First-principles data

[DFT-r2SCAN] NaMnBi in P4/nmm, +0.75% biaxial strain in the (110) plane: cell parameter a = 4.544 Å, c = 7.688 Å, mass density = 6.002 g/cm^3, mean NN distance = 3.012 Å, smallest first-neighbour distance of sodium = 3.312 Å, lattice strain Δd/d0 of the (110) planes = -0.487 % [experiment: unstrained NaMnBi (P4/nmm): a = 4.527, c = 7.672 Å (powder, 16 K, neutron diffraction)]
[DFT-PBE] monoclinic O8RuTiW2 in Pm, #6: cell parameter a = 4.833 Å, lattice constant b = 2.854 Å, c = 9.658 Å, mass density = 8.036 g/cm^3, mean NN distance = 1.936 Å, cell angle beta (conventional cell) = 90.83 degrees
[DFT-PBE] HfS2Se2Sn, freestanding sheet, uniaxially strained by +0.5% along a shortest lattice vector: cell parameter a = 3.739 Å, lattice constant b = 6.596 Å, mean NN distance = 2.592 Å, z_max − z_min of the atomic positions = 3.084 Å, smallest first-neighbour distance of tin = 2.625 Å, distance from tin to the furthest atom in its first coordination sphere = 2.801 Å
[DFT-PBEsol] hcp lithium in P6_3/mmc, #194, +1.2% biaxial strain parallel to (11-20): cell parameter a = 3.081 Å, c = 5.048 Å, mass density = 0.561 g/cm^3, mean NN distance = 3.032 Å, smallest first-neighbour distance of lithium = 3.032 Å, distance from lithium to the furthest atom in its first coordination sphere = 3.091 Å [experiment: unstrained Li (alpha, hcp (Mg type), P63/mmc): a = 3.111 Å (below 72 K); unstrained Li (hcp, P63/mmc): density 0.544 g/cm³ (78 K, X-ray diffraction)]
[DFT-PBEsol] alpha-CsPbI3 in Pm-3m: cell parameter a = 6.262 Å, mass density = 4.876 g/cm^3, mean NN distance = 3.390 Å, smallest first-neighbour distance of lead = 3.131 Å, distance from lead to the furthest atom in its first coordination sphere = 3.131 Å [experiment: a = 6.289 Å (cubic perovskite)]
[DFT-PBEsol] kalsilite (AlKO4Si) in P6_3, #173, +2% biaxial strain parallel to (0001): cell parameter a = 5.261 Å, c = 8.757 Å, mass density = 2.502 g/cm^3, mean NN distance = 1.841 Å, smallest first-neighbour distance of oxygen = 1.625 Å, distance from oxygen to the furthest atom in its first coordination sphere = 1.757 Å [experiment: unstrained AlKO4Si (kalsilite, P63): density 2.6 g/cm³; unstrained AlKO4Si (kalsilite, hexagonal, P63): a = 5.16, c = 8.703 Å]
[rev-vdW-DF2] h-boron nitride in P6_3/mmc, #194: cell parameter a = 2.513 Å, c = 6.576 Å, mass density = 2.292 g/cm^3, mean NN distance = 1.451 Å [experiment: a = 2.504, c = 6.661 Å (hexagonal (layered)), density 2.25 g/cm³ (layered, graphite-like)]
[DFT-PBEsol] orthorhombic CN4Nb3Ti2 in Immm, #71, -1.2% biaxial strain parallel to (010): cell parameter a = 3.012 Å, lattice constant b = 4.339 Å, c = 15.21 Å, mass density = 7.391 g/cm^3, mean NN distance = 2.132 Å, smallest first-neighbour distance of nitrogen = 2.110 Å
[DFT-PBEsol] Sr2TiZrO6 in P4/mmm, at 6 GPa: cell parameter a = 5.594 Å, c = 3.990 Å, mass density = 5.457 g/cm^3, mean NN distance = 2.115 Å, smallest first-neighbour distance of strontium = 2.797 Å, distance from strontium to the furthest atom in its first coordination sphere = 2.810 Å
[DFT-PBEsol] trigonal ordered Sn0.5Si1.5GeC in P3m1, #156: cell parameter a = 3.589 Å, c = 12.04 Å, mass density = 4.601 g/cm^3, mean NN distance = 2.069 Å
[DFT (LDA)] cubic cesium antimonide in Fm-3m, #225, under 2 GPa: cell parameter a = 8.515 Å, mass density = 5.601 g/cm^3, mean NN distance = 3.687 Å [experiment: Cs3Sb (cubic, Fm-3m) at ambient pressure: density 4.4 g/cm³]
[rev-vdW-DF2] trigonal Ga2Ge2Se5 in P-3m1, #164: cell parameter a = 3.835 Å, c = 15.71 Å, mass density = 5.643 g/cm^3, mean NN distance = 2.654 Å
[DFT-PBEsol] hexagonal ordered Co2Ge0.5Si0.5 in P-6m2, #187: cell parameter a = 3.898 Å, c = 4.883 Å, mass density = 8.695 g/cm^3, mean NN distance = 2.300 Å
[DFT-r2SCAN] orthorhombic Mo3NbW2 in Cmm2, #35: cell parameter a = 3.177 Å, lattice constant b = 4.505 Å, c = 13.51 Å, mass density = 12.86 g/cm^3, mean NN distance = 2.728 Å, smallest first-neighbour distance of molybdenum = 2.709 Å
[r2SCAN+D3(BJ)] orthorhombic zirconium nitride bromide in Pmmn, #59, -1.6% biaxial strain parallel to (001): cell parameter a = 3.553 Å, lattice constant b = 4.039 Å, c = 8.819 Å, mass density = 4.859 g/cm^3, mean NN distance = 2.328 Å, smallest first-neighbour distance of zirconium = 2.118 Å [experiment: ZrNBr (Pmmn): a = 4.116, b = 3.581, c = 8.701 Å (on the paper's own axes)]
[DFT-PBEsol] trigonal cobalt aluminide in P-3m1, #164: cell parameter a = 2.665 Å, c = 12.50 Å, mass density = 5.568 g/cm^3, mean NN distance = 2.487 Å [experiment: CoAl (B2, Pm-3m): density 6.14 g/cm³ (from lattice parameters)]